First-principles data

When HfVN2 (Ama2) is calculated with PBE, the net magnetization is 0.09 μ_B/atom.
We ran PBE+U on monoclinic Co₂Rb₄O₅ (No. 15) and found that its net magnetization is 0.00 μ_B/atom.
Experimentally, unstrained FeNaO2 (R-3m) has a saturation moment per atom of 1.25 μB (in a saturating field, pulsed-field magnetization to 25 T). We ran PBE+U on monoclinic FeNaO₂ (No. 12) (-1% biaxial strain in the (001) plane) and found that its net magnetization is 0.00 μ_B/atom.
When FeC2N2O2 (C2/m) is calculated with rev-vdW-DF2, the net magnetization is 0.57 μ_B/atom.
When tetragonal VBe₁₂ (No. 139) is calculated with LDA (VWN), the net magnetization is 0.01 μ_B/atom.
When monoclinic FeMnLi₂O₄ (No. 15) is calculated with PBE+U, the net magnetization is 0.12 μ_B/atom.
Experimentally, unstrained FeCo (phase not stated) has a saturation moment per atom of 2.4 μB (293 K). We ran PBE on hexagonal FeCo (No. 187) (+2.25% shear strain between [0001] and [11-20]) (remark: not the ground state) and found that its net magnetization is 2.04 μ_B/atom.
In the lab, Fe0.3333Co0.3333Ni0.3333 (alloy, Fm-3m) shows a saturation moment per atom of 1.7 μB (5 K, SQUID magnetometry). When FeCoNi (P3m1) is calculated with PBE, the net magnetization is 1.59 μ_B/atom.
When orthorhombic ZnEuSi (No. 71) (+0.8% biaxial strain in the (100) plane) is calculated with PBEsol, the net magnetization is 2.33 μ_B/atom.
When ErAuAl (F-43m) is calculated with PBE, the net magnetization is 0.88 μ_B/atom.
Experimentally, MnPt3 (Cu3Au type, Pm-3m) has a saturation moment per atom of 1.01 μB (0 K, ordered state). We ran PBE on MnPt3 (P4/mmm) (remark: not the ground state) and found that its net magnetization is 0.00 μ_B/atom.
When AlB2-type ErSi₂ (-3% biaxial strain in the (0001) plane, other dimensions held) is calculated with PBEsol, the net magnetization is 0.71 μ_B/atom.
We ran HSE06 on Cs2LiCoF6 (R-3m) (-1% biaxial strain in the (0001) plane) and found that its net magnetization is 0.40 μ_B/atom.
When tetragonal Ni₃Pd₃CoMn (No. 115) (-2% uniaxial strain along [001]) is calculated with PBEsol, the net magnetization is 1.07 μ_B/atom.
Measurements on Fe2O3 (R-3c) find a saturation moment per atom of 0.002 μB (α (hematite), in a saturating field, along perpendicular to [111], weak ferromagnetic moment of canted antiferromagnet). We ran revPBE on hematite (Fe₂O₃) and found that its net magnetization is 0.00 μ_B/atom.
We ran PBE on orthorhombic Ga₃Fe₃N₄Cl₄ (No. 44) and found that its net magnetization is 0.83 μ_B/atom.
We ran PBEsol on CoCu3 (C2/m) and found that its net magnetization is 0.34 μ_B/atom.
We ran PBE+U on BaScV2O6 (P-1) and found that its net magnetization is 0.30 μ_B/atom.
When cubic Pd₂CoFe (No. 225) is calculated with PBEsol, the net magnetization is 1.39 μ_B/atom.
We ran r2SCAN on rhombohedral FeBiLaScO₆ (No. 146) (+1.5% uniaxial strain along [0001]) (remark: not the ground state) and found that its net magnetization is 0.50 μ_B/atom.
We ran rev-vdW-DF2 on tetragonal Co₂PbGeO₆ (No. 99) (on the lattice of PbTi2GeO6) and found that its net magnetization is 0.47 μ_B/atom.
When orthorhombic Ni₃PdFe₂Mn₂ (No. 47) (+1.5% uniaxial strain along [010]) is calculated with PBEsol, the net magnetization is 1.84 μ_B/atom.
We ran PBE on tetragonal Ni₆FeMn (No. 123) (+1% uniaxial strain along [001]) and found that its net magnetization is 1.20 μ_B/atom.
When hexagonal Ni₂PBr (No. 187) is calculated with rev-vdW-DF2, the net magnetization is 0.18 μ_B/atom.